DFT results

NaErO2 [C2/c], Na vacancy, at (0, 0.06, 0.25), Wyckoff 4e, for the growth condition that minimizes the defect's E_f by r²SCAN with HSE06 band edges (remark: further charges may be stable) -> formation energy at the VBM for charge state +1 2.90 eV, formation energy at the VBM for charge state 0 2.18 eV, formation energy at the VBM for charge state -1 3.24 eV
Sr5Co2N4 [P4/ncc], (001) surface, ending in 4 Sr over 4 N, from the bulk band edges by HSE (remark: The ionisation energy lies outside the usual range, so it may be wrong) -> E_vac − E_CBM 0.94 eV
Al2BiAs [I-42d], (101) surface, ending in half a plane of Bi over Al, from the bulk band edges by HSE -> ionization potential (IP) 4.88 eV
NaBS2O8 [P2/c], Ca substituting for Na, optimal growth conditions for forming the defect by r²SCAN with HSE06 band edges -> formation energy at the VBM for charge state +1 -2.43 eV, formation energy at the VBM for charge state 0 3.31 eV, formation energy at the VBM for charge state -1 7.24 eV
MgV0.5Cr1.5O4 [Fd-3m], random alloy by HSE -> calculated energy gap 3.11 eV
(0001) SrAg2S2 surface [P-3m1], top layer Ag, then S by r²SCAN -> height of occupied surface states above the valence-band maximum (VBM) 0.33 eV, mean tensile surface stress (τ11 + τ22)/2 0.1 N/m
alpha-GaN, pair made of F substituting for N and Sn substituting for Ga by r²SCAN -> lowest calculated energy vs. the NN pair (charge +3, separation 3.23 Å) -0.54 eV, lowest calculated energy vs. the NN pair (charge +3, separation 3.73 Å) -0.62 eV, lowest calculated energy vs. the NN pair (charge +3, separation 3.74 Å) -0.62 eV, lowest calculated energy vs. the NN pair (charge +3, separation 4.54 Å) -0.70 eV
β-Ga2O3, pair made of Ca substituting for Ga and Ti substituting for Ga by r²SCAN -> association energy for Ca_Ga (q = 0) + Ti_Ga (q = +1) -> (Ca_Ga–Ti_Ga) (q = +1) (energy cost of separating the pair) 0.41 eV, association energy for Ca_Ga (q = -1) + Ti_Ga (q = +1) -> (Ca_Ga–Ti_Ga) (q = 0) (energy cost of separating the pair) 0.70 eV
(31-42) Sr6YGa(BO3)6 surface [R-3], top layer Sr (out of Sr3B3O4), then O, half a plane of O, half a plane of O, Sr2B3O4 (out of Sr3B3O4) and 2 O by r²SCAN -> calculated band gap at the surface 3.38 eV
C [Fd-3m], Mg on C's site next to P on C's site by r²SCAN -> (0/+1) CTL above the VBM 1.72 eV, (−1/0) CTL above the VBM 2.61 eV
(10-10) Y3Ru4Al12 surface [P6_3/mmc], top layer 2 Y, then 4 Al by r²SCAN -> work function Φ 3.33 eV
K2NiF4-type Ca2SiO4 [I4/mmm], O interstitial by r²SCAN with HSE06 band edges -> (0/+1) CTL above the VBM 0.71 eV, (0/+1) CTL below the CBM 5.42 eV, (−1/0) CTL above the VBM 3.13 eV, (−1/0) CTL below the CBM 2.99 eV, (−2/−1) CTL above the VBM 3.15 eV, (−2/−1) CTL below the CBM 2.97 eV
YCmCl6 [C2] by r²SCAN+rVV10 -> ΔE_hull 68 meV/atom, cohesive energy Ec 4.64 eV/atom, density 3.69 g/cc, total magnetization 7 μB per formula unit, formation energy with SOC -2.589 eV/atom
L12 ZrPt3 [Pm-3m] by r²SCAN -> minimum Zr–Pt interatomic distance 2.84 Å
AgIn0.9Ga0.1Te2 [I-42d], random alloy by r²SCAN+rVV10 -> ⟨dNN(In–Te)⟩ 2.81 Å, ⟨dNN(Ga–Te)⟩ 2.64 Å
HoCuS2 [Pnma], Ho interstitial by r²SCAN with HSE06 band edges -> zero-phonon line energy E_ZPL for capture of a hole by the defect with charge +2 1.66 eV, reorganization energy for hole capture by the q = +2 defect 0.37 eV, mean phonon energy Eph for capture of a hole by the +2 charge state 23 meV, Huang–Rhys factor S (lower bound, hole capture, q = +2) 16.5, classical energy barrier for hole capture by multiphonon emission at charge +2 1.11 eV, emission peak energy for radiative hole capture in charge state +2 1.28 eV
(112) CaSn4Te5 surface [I4/mmm], top layer half a plane of CaTe, then SnTe by r²SCAN+rVV10 -> perpendicular relaxation of the outermost calcium atoms away from the slab's central plane -0.20 Å, perpendicular relaxation of the outermost tellurium atoms away from the slab's central plane 0.06 Å
La3BeAlS7 [P6_3], N substituting for S, 6c site (0.08, 0.22, 0.55), most favorable growth conditions for this defect by r²SCAN with HSE06 band edges -> formation energy at the VBM for charge state +1 1.75 eV, formation energy at the VBM for charge state -1 3.64 eV
MgSc2Se4 spinel by r²SCAN with HSE06 band edges -> p-type Fermi-level pinning energy relative to the valence band maximum -0.04 eV, n-type Fermi-level limit below the conduction band edge -0.30 eV
YAl7N8 [Cm] by r²SCAN -> ΔE_hull 152 meV/atom, cohesive energy Ec 5.74 eV/atom, density 3.59 g/cc
Lu2O3 [Ia-3] by r²SCAN -> minimum Lu–O interatomic distance 2.19 Å
BaMn(PO4)F2 [P21/c], (010) surface, ending in O over Ba, from the bulk band edges by r²SCAN+U -> E_vac − E_CBM 3.48 eV
(10-1) Sb2Se3 surface [P2_1/m], top layer Se, then SbSe2, from the bulk band edges by HSE -> ionization potential (IP) 4.84 eV; vs lab value: Sb2Se3 (orthorhombic, Pbnm setting, Pnma): ionisation energy 5.13 eV ((100) face, XPS valence band edge and secondary electron cut-off)
monoclinic ZrO2 [P21/c], F on O's site next to F on O's site by PBE0 -> association energy for F_O (q = +1) + F_O (q = +1) -> (F_O–F_O) (q = +2) (energy cost of separating the pair) -0.17 eV, association energy for F_O (q = 0) + F_O (q = +1) -> (F_O–F_O) (q = +1) (energy cost of separating the pair) 0.09 eV, association energy for F_O (q = 0) + F_O (q = 0) -> (F_O–F_O) (q = 0) (energy cost of separating the pair) 0.14 eV
LaPdSbO6 [P312], W substituting for Sb by HSE -> (0/+1) CTL above the VBM 2.37 eV, (0/+1) CTL below the CBM 1.18 eV, (−1/0) CTL above the VBM 2.98 eV, (−1/0) CTL below the CBM 0.57 eV
BaSnSi3O9 [P-6c2], Si on Sn's site by r²SCAN with HSE06 band edges -> (0/+1) CTL above the VBM 1.11 eV, (0/+1) CTL below the CBM 4.69 eV
(110) Sc5ZrZn4 surface [P4/mmm], top layer Sc5ZrZn4, then Sc5ZrZn4 by r²SCAN -> mean tensile surface stress (τ11 + τ22)/2 1.1 N/m
Mg4Te3S [Pmn2_1], self-trapped electron polaron by r²SCAN+rVV10 (remark: no self-trapped carrier was found) -> self-trapping energy 0.00 eV
Ca3VN3 [Cmcm], Ca vacancy, 4c site (0, 0.11, 0.25), most favorable growth conditions for this defect by r²SCAN with HSE06 band edges (remark: further charges may be stable) -> midgap formation energy 2.60 eV
α-AlAsO4, As on the Al site, optimal growth conditions for forming the defect by r²SCAN with HSE06 band edges (remark: further charges may be stable) -> midgap formation energy 1.21 eV
1T-Ta2CS2 [P-3m1], neutral C vacancy, C-rich by r²SCAN+rVV10 -> formation energy without structural relaxation 2.60 eV
(021) CsUVO6 surface [P2_1/c], top layer half a plane of O, then Cs, from the bulk band edges by HSE -> ionization potential (IP) 7.17 eV